First-principles data

DFT (PBEsol) predicts that Al₆N₅P (space group P3m1) has a cell volume per atom of 12 A^3/atom.
HSE06@PBE predicts that Si₂GeO₆ (space group C222) ((001) biaxial strain, ε = -1%) has a calculated smallest direct gap of 6.744 eV.
SevenNet-0 (machine-learned potential) predicts that NiZnTi₂O₆ (space group R3) has a bulk modulus K of 157 GPa.
DFT (PBE) predicts that CaTiO₂Te (space group P3m1) has a C33 of 130.4 GPa, a C44 of 42.29 GPa, a Poisson's ratio from the Hill-averaged bulk and shear moduli of 0.343, an isotropic aggregate V_P of 5.021 km/s, an isotropic aggregate V_S of 2.454 km/s and a Θ_D (elastic) of 320.7 K.
PBE+D3(BJ) predicts that Bi2O2Se (space group R-3m) has a ΔE_f of -0.8 eV per atom. Measurements on Bi2O2Se (I4/mmm) find a formation enthalpy of -438 kJ/mol (give or take 0.035, at 298 K, from decomposition pressures).
GFN1-xTB (tight binding) predicts that B3 aluminium phosphide has a bulk modulus K of 69 GPa. As measured, AlP (F-43m) has a bulk modulus of 95 GPa.
DFT (PBEsol) gives Na₃AsSe₄ (space group P4̄2₁c) a lattice constant a of 7.276 Å, a c lattice constant of 7.313 Å, a density of 3.945 g/cc, a mean nearest-neighbour (NN) spacing of 2.583 Å, a minimum first-shell distance around Na of 2.960 Å and a maximum distance from Na to its first-shell neighbors of 3.748 Å.
r2SCAN meta-GGA gives HgCd₃S₃Se (space group P3m1) (remark: without LO-TO splitting) an ω_max(Γ) of 292 cm-1.
DFT (PBE) predicts that MnNbS₄ (space group Amm2) has an average DOS within approximately ±0.4 eV of the Fermi level of 0.437 states/eV per atom and a largest on-site spin moment of 2.783 μB.
DFT-LDA predicts that Rb₆BiAs (space group P4/mmm) has a cell volume per atom of 37 A^3/atom.
DFT (PBEsol) predicts that ZnLu₂O₄ (space group I4/mmm) has a cell volume per atom of 12 A^3/atom.
r2SCAN meta-GGA predicts that ordered In₀.₅Ga₀.₅N (space group P3m1) (strained +3.6% in shear between [0001] and [11̄00]) (remark: without LO-TO splitting) has an ω_max(Γ) of 661 cm-1.
WC predicts that SrAg2ZrSn2 (space group R3m) (+1.6% biaxial strain in the (0001) plane, other dimensions held) has an average DOS within approximately ±0.2 eV of the Fermi level of 0.204 states/eV per atom.
r2SCAN meta-GGA predicts that Ca₇MnRh₂O₁₂ (space group R32) has a largest on-site spin moment of 4.120 μB.
DFT (PBE) predicts that VCoSi (space group Amm2) has an average DOS within approximately ±0.4 eV of the Fermi level of 0.983 states/eV per atom.
MACE-MPA-0 (machine-learned potential) gives CdGaS₂Cl (space group P2/m) (remark: without LO-TO splitting) an ω_max(Γ) of 356 cm-1.
PET-OMAD-S (machine-learned potential) predicts that In3GaPSb3 (space group Pmm2) has a Hill-averaged shear modulus G_H of 22.17 GPa and an E_VRH of 57.42 GPa.
r2SCAN meta-GGA predicts that AuPb₂Sn₂ (space group Ccc2) ((001) biaxial strain, ε = +2%) has an average DOS within approximately ±0.2 eV of the Fermi level of 0.526 states/eV per atom, a strain energy per atom of 2.612 meV per atom and a ⟨σ_∥⟩ (tension positive) of 0.784 GPa.
GFN1-xTB (tight binding) gives In3Al2P5 (space group R3m) (-1.2% biaxial strain in the (0001) plane) a cell volume per atom of 24 A^3/atom.
PET-MAD-S 1.6 (machine-learned potential) predicts that HfSi₇C₄Ge₄ (space group P3m1) (remark: doubtful: it includes the strain energy of another functional's geometry) has a ΔE_f of 0.2 eV per atom.
DFT (PBEsol) gives hafnium orthosilicate (HfSiO₄) (space group P2₁/c) a ΔE_f of -3.1 eV per atom. As measured, HfSiO4 (I41/amd) has a formation enthalpy of -2050 kJ/mol (powder, 298 K, drop solution calorimetry).
DFT (PBEsol) predicts that Hf₂Ti₂CN₃ (space group R3m) has an average DOS within approximately ±0.2 eV of the Fermi level of 0.344 states/eV per atom.
DFT (PBEsol) predicts that YRe2SiC (space group Cmcm) (+1.5% uniaxial strain along [001]) has a cell volume per atom of 15 A^3/atom.
PET-MAD-S 1.6 (machine-learned potential) predicts that cotunnite hafnia (space group Pnma) (under biaxial strain of -2.25% in the (100) plane, other dimensions fixed) has a strain energy per atom of 19.36 meV per atom and a ⟨σ_∥⟩ (tension positive) of -14.99 GPa.
DFT (PBEsol) predicts that Hf₂Ag (space group I4/mmm) has a cell volume per atom of 20 A^3/atom.
PBE+SOC predicts that cubic rubidium germanium iodide has a calculated electronic band gap of 0.4 eV.
MACE-MPA-0 (machine-learned potential) gives K₂TaBiO₆ (space group Amm2) a lowest optical phonon frequency at Γ (imaginary shown as negative) of 76.13 cm-1.
DFT (PBE) predicts that ordered Sc₀.₅In₀.₅N (space group P3m1) (under biaxial strain of +1.5% in the (0001) plane, other dimensions fixed) has a calculated smallest direct gap of 1.309 eV.
PBE+D4 gives In₆GaAlN₈ (space group P3m1) (-4.5% axial strain along [0001] at fixed cross-section) a calculated electronic band gap of 0.6 eV.
r2SCAN meta-GGA predicts that a sheet of chromium diselenide (CrSe₂) has a total magnetic moment per atom of 0.8 Bohr magnetons per atom.
r2SCAN meta-GGA predicts that zinc(II) selenide (ZnSe) (space group P6₃/mmc) (remark: doubtful) has an average DOS within approximately ±0.2 eV of the Fermi level of 0.034 states/eV per atom.
SevenNet-0+D3(BJ) (machine-learned potential) gives GaAlWO₆ (space group P4̄2₁m) (remark: without LO-TO splitting) an ω_max(Γ) of 879 cm-1.